SCAN run on CoIrMo6 (Pm-3) (remark: doubtful: it includes the strain energy of another functional's geometry) finished: E_form = -0.02 eV atom⁻¹
optB88-vdW run on CoRu, (001) slab, ~12 Å thick finished: electronic DOS in a window of about ±0.2 eV centered on the Fermi energy = 1.486 states/eV per atom, electron spin polarization in an energy window around E_F = -1.80 %, maximum local spin moment = 1.190 μB
MEAM (force field) run on Al2CoNi(001) surface (P21), t_film = 4.6 Å finished: γ_surf = 1.44 J m-2
DFT-LDA run on NiPtSi2 (Pmc21) finished: electronic DOS in a window of about ±0.2 eV centered on the Fermi energy = 0.231 states/eV per atom
DFT (PBEsol) run on dimolybdenum carbide (Pbcn), B(C), 12.5% B-doped finished: lattice parameter along the a axis = 4.710 Å, b-axis length = 6.021 Å, lattice constant c = 5.198 Å, average bond length at the dopant site (6 nearest neighbors) = 2.135 Å, ΔV_atom/V_atom = 0.538 %
PET-OMat-S (machine-learned potential) run on ZrTaSi4 (F222), (110) surface, 8.5 Å film finished: γ_surf = 2.07 J m-2
HSE06 hybrid DFT run on ordered In0.5Al0.5N(110) surface (I-42d), t_film = 8.2 Å finished: theoretical VBM–CBM gap = 2.13 eV [measured: In0.5Al0.5N (alloy, wurtzite, P63mc): optical gap 2.56 eV (film, sputtered on sapphire, degenerate n-type 10^20-10^21 cm-3, Burstein-Moss shifted)]
PW91 run on CoCuSi2(100) surface (Pmn21), t_film = 12.0 Å finished: work function = 4.53 eV
r2SCAN meta-GGA run on carbon (Fmmm), two-dimensional crystal, 1 layer thick finished: theoretical VBM–CBM gap = 0.00 eV [measured: C (graphene, P6/mmm): band gap 0.26 eV (film, epitaxial monolayer on SiC, substrate-induced gap)]
r2SCAN meta-GGA run on chi-Co3W finished: electronic DOS in a window of about ±0.4 eV centered on the Fermi energy = 0.598 states/eV per atom, electron spin polarization in an energy window around E_F = -0.63 %, maximum local spin moment = 0.762 μB
PBE+D3(BJ) run on ordered Hf0.8Zr0.2Se2 (C2/m), two-dimensional crystal, 2-layer-thick film finished: ionization potential (IP) = 5.45 eV
DFT (PBEsol) run on GeN4Si2 (Cc), B(Si) (site 2 of 2), 25% B-doped finished: total magnetization of the cell = 1 μB, maximum local spin moment = 0.082 μB
DFT (PBE) run on AlCInTe(11-20) surface (R3m), t_film = 3.9 Å (remark: doubtful: it includes the strain energy of another functional's geometry) finished: γ_surf = 0.53 J m-2
DFT (PBE) run on WGeSi, (100) film, about 8 Å thick, with Pd for the outermost Ge finished: electronic DOS in a window of about ±0.2 eV centered on the Fermi energy = 0.722 states/eV per atom
WC run on Rb2OsBr6 (Fm-3m), (111) surface, 11.9 Å film finished: work function = 4.82 eV
DFT (PBE) run on GeMgO6Sn2 (R3) finished: one-third of the trace of the high-frequency dielectric tensor = 5.165, n_avg (long-wavelength limit, mean over directions) = 2.273
MACE-MPA-0 (machine-learned potential) run on CdInNi2Zr (Cmmm) (remark: doubtful: it relaxed to a cell whose proportions differ from the given one's by over 8%) finished: E_form = -0.21 eV atom⁻¹
DFT (PBEsol) run on Al3NiRu (I4mm), neutral Al(Ni), 25-atom supercell finished: average outward relaxation of the first-neighbor shell around the defect = 0.033 Å, maximum host-atom displacement Δr_max = 0.138 Å
DFT (PBE) run on Bi2MgTiZr2(100) surface (Immm), t_film = 4.2 Å finished: mean nearest-neighbour (NN) spacing = 2.962 Å, film thickness t from the outermost nuclear positions = 2.872 Å, smallest interatomic separation = 2.921 Å
r2SCAN meta-GGA run on ordered W0.75Mo0.25(010) surface (Immm), t_film = 8.9 Å (remark: doubtful: it includes the strain energy of another functional's geometry) finished: γ_surf = 3.44 J m-2
DFT (PBE) run on NiPdSi2 (Pmn21), neutral Pd(Ni), 32-atom supercell, elemental reference states (remark: doubtful: it includes the strain energy of another functional's geometry) finished: E_form = 0.03 eV
DFT-LDA run on ordered Ba0.25Sr0.25Ca0.5NbO3 (I4mm) (remark: doubtful: it includes the strain energy of another functional's geometry) finished: E_form = -3.21 eV atom⁻¹
DFT (PBE) run on CeLaO2Te (I4mm) (remark: doubtful) finished: electronic DOS in a window of about ±0.2 eV centered on the Fermi energy = 1.823 states/eV per atom
DFT (PBEsol) run on titanium monoboride (Pnma) finished: V/N = 10.4 Å³ per atom [measured: volume 10.67 Å³/atom (diffraction)]
DFT (PBEsol) run on C2Si(11-20) surface (P3m1), t_film = 4.4 Å finished: work function = 4.95 eV
DFT (PBEsol) run on CuAu-ordered In0.5Al0.5As (P-4m2) finished: lattice parameter along the a axis = 4.155 Å, lattice constant c = 5.869 Å
DFT (PBEsol) run on ordered GaP0.25As0.75(11-20) surface (R3m), t_film = 8.0 Å finished: E_vac − E_CBM = 3.87 eV
PBE0@PBE run on AlAs3Ga2(010) surface (Imm2), t_film = 12.1 Å finished: ionization potential (IP) = 5.83 eV
DFT (PBEsol) run on GaIn2Sb3Te9, two-dimensional crystal (remark: doubtful) finished: E_vac − E_CBM = 4.98 eV
PBE+D3(BJ) run on alpha-MgCl2 (R-3m), sheet, 2 layers finished: mean nearest-neighbour (NN) spacing = 2.502 Å, thickness d from the bottommost to the topmost atom = 8.648 Å, mean layer spacing = 5.887 Å
DFT (PBEsol) run on AlCoCu(110) surface (F-43m), t_film = 3.9 Å finished: net magnetization = 0.24 μ_B/atom
r2SCAN+D3(BJ) run on beta-PbO (Pbcm), sheet, 2 layers finished: electron band mass = 0.42 m_e